Calculated properties

According to r²SCAN, lead at the silver position (Pb(Ag)) (next to 5 Ag and 5 Sc) in Sc2AuAg3 (space group P4mm) (1 of 12 replaced) has a density of states within about 0.4 eV of the Fermi level of 0.294 states/eV per atom.

At the r²SCAN level, a neutral vacancy on the antimony sublattice (V(Sb)) (4-fold site) in Ba2ScPd4Sb3 (space group P-4m2) (30 atoms per supercell) shows a mean outward shift of the defect site's first shell of neighbours of 0.092 Å and a largest shift of a host atom of 0.100 Å.

At the PET-OMat-S (machine-learned potential) level, MnPt5 (space group Cmmm) shows a lowest optical phonon at the zone centre (negative if imaginary) of 88.86 cm⁻¹.

According to optPBE-vdW, hafnium at the titanium position (Hf(Ti)) (next to 4 Ga and 8 Ti) in Ti2Ga (space group Cmcm) (1 of 24 replaced) (remark: doubtful: it includes the strain energy of another functional's geometry) has a substitution energy of 0.44 eV.

According to rev-vdW-DF2, CdPbS2 (space group P4/mmm) has a density of states within about 0.4 eV of the Fermi level of 0.155 states/eV per atom and an energy of mixing from PbS and CdS in the Fm-3m structure of 66.75 meV/atom.

According to PET-OMat-S (machine-learned potential), magnesium sulfide (MgS) (space group F-43m) has a volume of 23.1 Å³/atom. Measurements on MgS (Fm-3m) find a volume of 17.61 Å³/atom (diffraction).

At the GGA-PBEsol level, a freestanding sheet of ZrS2I2 shows an electron affinity of 4.60 eV.

At the HSE12s level, the TaNi5 (100) surface (space group C2/m) (film thickness 15.2 Å) shows a density of states within about 0.2 eV of the Fermi level of 0.397 states/eV per atom.